At the HSEsol level, trigonal Sc2GaN3 (P3m1, No. 156) (at the lattice parameters of In2GaN3) shows a calculated E_g of 3.1 eV.
At the PW91 level, trigonal MgHgZnS3 (P3m1, No. 156) ((0001) plane strained biaxially by -2.4%) shows a calculated E_g of 0.9 eV.
At the r2SCAN level, SnSiO4 (P21) (+0.75% shear strain between [001] and [010]) shows a calculated E_g of 3.8 eV.
At the WC level, monoclinic Ag3Au2InSn2 (Pm, No. 6) shows a calculated E_g of 0.0 eV.
At the PBE0@PBE level, Cs3LuCl3Br3 (R3m) (at 0.5 GPa) shows a calculated E_g of 6.4 eV.
At the LDA level, orthorhombic TiVCo2Si2 (Pmn2_1, No. 31) ((001) plane strained biaxially by -0.75%) shows a calculated E_g of 0.0 eV.
At the HSE06@PBE level, In2GaAlS6 (P-6m2) shows a calculated E_g of 1.3 eV.
At the LDA level, orthorhombic ordered SnS0.125Te0.875 (Pmmm, No. 47) (-3% biaxial strain parallel to (100), zero out-of-plane strain) shows a calculated E_g of 0.0 eV.
At the HSE06@PBE level, LaY3O6 (R3) shows a calculated E_g of 5.9 eV.
At the PBE level, rhombohedral Rh2O3 (R-3c, No. 167) ((0001) plane strained biaxially by +0.8%) shows a calculated E_g of 0.5 eV. Measurements on unstrained Rh2O3 (I, R-3c) find a band gap of 1.4 eV.
At the B3LYP level, Na2MoO4 (Cmcm) (on the lattice of Na2CrO4) shows a calculated E_g of 6.0 eV. As measured, unstrained Na2MoO4 (Fd-3m) has an optical gap of 4.57 eV (absorption edge from [F(R)hv]^2 plot, UV-Vis diffuse reflectance).
According to HSE06@PBE, monoclinic Y2In3BP6 (Cm, No. 8) has a calculated E_g of 0.9 eV.
According to PBEsol, orthorhombic PbGeSSe (Pmn2_1, No. 31) has a calculated E_g of 0.3 eV.
According to PBEsol, SiWO5 (I4mm) has a calculated E_g of 1.7 eV.
According to HSE06@PBE, La2LuAl3O9 (Cmmm) (at 7.5 GPa) has a calculated E_g of 5.0 eV.
At the GW (G0W0@PBE) level, NaCl (at a pressure of 3 GPa) shows a calculated E_g of 8.5 eV. Experimentally, NaCl (Fm-3m) at ambient pressure has a band gap of 9.0 eV.
According to PBE0@PBE, rhombohedral HfSi5N8 (R-3m, No. 166) has a calculated E_g of 3.9 eV.
According to r2SCAN+D3(BJ), calcite LuBO3 (R-3c, No. 167) ((0001) plane strained biaxially by +2%) has a calculated E_g of 5.8 eV.
According to r2SCAN, rhombohedral ordered PbS0.4Se0.6 (R-3m, No. 166) (uniaxially strained by +1.5% along [11-20]) has a calculated E_g of 0.7 eV.
According to LAK, C15 ScAl2 has a calculated E_g of 0.0 eV. When it is measured, the band gap is 0 eV (C15 (Cu2Mg type), a metal, no gap).
At the HSE06@PBE level, monoclinic ordered Ta1.5Nb0.5O5 (Cm, No. 8) shows a calculated E_g of 3.8 eV.
According to PBE, ZrTa3Nb4N8 (P3m1) (+1% biaxial strain in the (0001) plane, other dimensions held) has a calculated E_g of 0.0 eV.
According to GW (G0W0@PBE), cubic perovskite SrZrO3 has a calculated E_g of 5.0 eV.
According to PBEsol, Cd4SSe3 (P3m1) has a calculated E_g of 0.6 eV.
According to HSE06@PBE, rhombohedral SnPbSTe (R3m, No. 160) (at a pressure of 4.5 GPa) (remark: doubtful: the gap is so narrow that the bands may be crossed or inverted) has a calculated E_g of 0.0 eV.
At the HSE06@PBE level, 10H-ZnS (starting from the P63mc structure) shows a calculated E_g of 3.3 eV. In experiments on ZnS (β, F-43m), the band gap is 3.6 eV (0 K).
According to PBEsol, orthorhombic SrCaAsI (Pmm2, No. 25) (at the lattice parameters of SrCaPI) has a calculated E_g of 0.7 eV.
At the LDA level, monoclinic ordered BaSnSe1.5Te1.5 (Cm, No. 8) shows a calculated E_g of 0.0 eV.
According to WC, a nanosheet of HfSnS4 (at the lattice parameters of TiSnS4) (remark: doubtful: the gap is so narrow that the bands may be crossed or inverted) has a calculated E_g of 0.1 eV.
At the PBEsol+D3(BJ) level, 4H-SiC (P6_3mc, No. 186) (at a pressure of 10 GPa) shows a calculated E_g of 2.1 eV. In the lab, SiC (4H, P63mc) at ambient pressure shows a band gap of 3.23 eV (approximate).
At the LDA level, vacancy-ordered double perovskite Cs2PbCl6 (Fm-3m, No. 225) shows a calculated E_g of 1.0 eV.
At the HSE06 level, trigonal ordered Si0.5Ge0.5 (P-3m1, No. 164) shows a calculated E_g of 0.7 eV. Experimentally, Si0.5Ge0.5 (alloy, amorphous) has an optical gap of 1.43 eV (film, hydrogenated a-Si,Ge:H, about 50 at.% Ge, magnetron sputtered, Tauc plot).